Calculated properties

At the HSEsol level, Mn6Bi3Se2S [C2/m, No. 12] (remark: not the ground state) shows a cell volume per atom of 22 Å3/atom. According to PBEsol, Cs2K3NaH4F2 [C2, No. 5] has a CBM effective mass of 0.75 m0. At the PBEsol level, CsRbGeCl4 [I4mm, No. 107] (uniaxial strain ∥ [110]: +1%) shows a cell volume per atom of 32 Å3/atom. At the r2SCAN+D3(BJ)-ATM level, Ca2InSbO6 [C2/m, No. 12] (-0.8% biaxial strain parallel to (100)) shows a calculated minimum direct band gap of 3.207 eV. In experiments on unstrained Ca2InSbO6 (P21/c), the band gap is 4.5 eV (powder, diffuse reflectance).